Computed values

Task: estimate the LDA result for Ag5Cu2In5 (P3m1).
Answer: V/N 18.3 Å3/atom

Q: What does GGA-PBE give for rhombohedral TiZrS₄ (No. 166) (remark: doubtful: it includes the strain energy of another functional's geometry)?
A: The formation enthalpy is -1.16 eV per atom.

Q: What does PET-OMat-S (machine-learned potential) give for InP (remark: without LO-TO splitting)?
A: The highest-frequency Γ mode without LO–TO splitting is 283 cm-1.
Experimentally, it has a highest zone-centre phonon of 306.9 cm⁻¹ (zinc blende (B3), confocal micro-Raman).

Task: estimate the GGA-PBEsol result for NbW2Mo2Si10 (Fmmm) (-0.8% biaxial strain in the (100) plane).
Answer: longest Mo bond length in the first coordination shell 2.620 angstrom and lattice strain Δd/d0 of the (100) planes 0.273 %

Task: estimate the WC result for rhombohedral B₅AsSb₄ (No. 160).
Answer: average electron effective mass 0.30 m0

Q: What does GGA-PBE give for SmNi4B4 (P42/n)?
A: The formation enthalpy is -0.40 eV per atom.

Task: estimate the PBEsol+D3(BJ) result for tetragonal SnCa₂PCl₃ (No. 123) (remark: doubtful: the k-mesh, or the interpolation on it, may be too coarse).
Answer: electronic density of states near the Fermi level (within about 0.2 eV) 0.112 states/eV per atom

Q: What does PBE+D3(BJ) give for MoVS2Se2 (P-6m2) (+1.5% biaxial strain in the (0001) plane, other dimensions held)?
A: The average nearest-neighbor distance ⟨dNN⟩ is 2.451 angstrom, the shortest Mo–neighbor distance in the first coordination shell is 2.523 angstrom and the longest Mo bond length in the first coordination shell is 2.523 angstrom.

Q: What does SevenNet-l3i5 (machine-learned potential) give for cubic TiSrO₃ (optimization started from an orthorhombic Pmmm cell)?
A: The formation enthalpy is -3.14 eV per atom.
Measurements on it find a formation enthalpy of -1653 kJ/mol (perovskite, galvanic cell measurements).

Q: What does PBE+D3(BJ) give for Mg2SiO4 (I4/mmm) (at 10 GPa)?
A: The V/N is 8.7 Å3/atom.
In the lab, Mg2SiO4 (Pnma) at ambient pressure shows a volume of 10.37 Å³/atom (diffraction).

Q: What does PBE+D3(BJ) give for trigonal Mo₂Ta₂S₇Se (No. 156)?
A: The formation enthalpy is -1.05 eV per atom.

Task: estimate the GGA-PBE result for AlSb (biaxial ε∥ = -4.5%, (001) plane).
Answer: average electron effective mass 0.31 m0
As measured, unstrained AlSb (zincblende, F-43m) has an electron mass of 0.39 m_e (X minimum).

Q: What does GGA-PBEsol give for MnZnS2 (Cm) (+1.5% biaxial strain in the (001) plane, other dimensions held)?
A: The average nearest-neighbor distance ⟨dNN⟩ is 2.332 angstrom, the shortest Mn–neighbor distance in the first coordination shell is 2.322 angstrom and the longest Mn bond length in the first coordination shell is 2.389 angstrom.

Task: estimate the GGA-PBEsol result for double perovskite Ba2ScNbO6 (Fm-3m) (-1.6% biaxial strain in the (001) plane) (remark: without LO-TO splitting).
Answer: highest-frequency Γ mode without LO–TO splitting 824 cm-1

Task: estimate the GGA-PBEsol result for orthorhombic TaSbO₅ (No. 26).
Answer: B0 163 GPa

Task: estimate the MACE-MPA-0 (machine-learned potential) result for orthorhombic PdNiSi₂ (No. 31).
Answer: formation enthalpy -0.49 eV per atom

Q: What does PET-OMat-S (machine-learned potential) give for rhombohedral Ni₄GeSi₃ (No. 146) (biaxial ε∥ = -3%, (0001) plane)?
A: The E_strain is 12.34 meV per atom and the average in-plane normal stress (+ tensile, − compressive) is -5.535 GPa.

Q: What does vdW-DF-cx give for TiO₂-II (uniaxial [010] strain of +2%, laterally clamped) (remark: doubtful)?
A: The average electron effective mass is 1.95 m0.
As measured, unstrained TiO2 (anatase, I41/amd) has an electron mass of 1 m_e (smallest effective mass, slightly oxygen-deficient).

Q: What does r2SCAN+D3(BJ) give for monoclinic ReW₂TaS₈ (No. 10)?
A: The crystal density is 7.540 g/cc, the average nearest-neighbor distance ⟨dNN⟩ is 2.417 angstrom, the lattice parameter a is 5.602 angstrom, the b is 3.237 angstrom, the lattice constant c is 12.18 angstrom and the conventional unit-cell parameter β is 98.65 °.

Task: estimate the PET-OMat-S (machine-learned potential) result for orthorhombic Ga₄NiFeLa₂ (No. 38) (remark: without LO-TO splitting).
Answer: highest-frequency Γ mode without LO–TO splitting 255 cm-1

Task: estimate the HSE06@PBE result for monoclinic NbTaK₆Se₁₆ (No. 5).
Answer: calculated bandgap energy 1.61 eV

Q: What does SevenNet-0 (machine-learned potential) give for rhombohedral BiTlTe₂ (No. 166)?
A: The shear modulus (VRH average) is 12.23 GPa, the Young's modulus (Voigt–Reuss–Hill average) is 31.69 GPa, the elastic stiffness coefficient c11 is 45.66 GPa, the elastic stiffness coefficient c12 is 15.49 GPa, the elastic stiffness coefficient c13 is 20.07 GPa and the elastic stiffness coefficient c33 is 32.34 GPa.

Q: What does r²SCAN give for hexagonal AgEuAs (No. 194) (remark: doubtful: the cell isn't fully relaxed)?
A: The total magnetic moment per atom is 2.33 μB per atom.
In the lab, it shows a saturation moment per atom of 2.217 μB (single crystal, in a saturating field, in the basal plane, 2 K, dc magnetization at 9 T).

Q: What does AM05 give for wurtzite HgTe (No. 186) (0.5 GPa)?
A: The V/N is 34.8 Å3/atom.
Measurements on HgTe (F-43m) at ambient pressure find a volume of 33.85 Å³/atom (diffraction).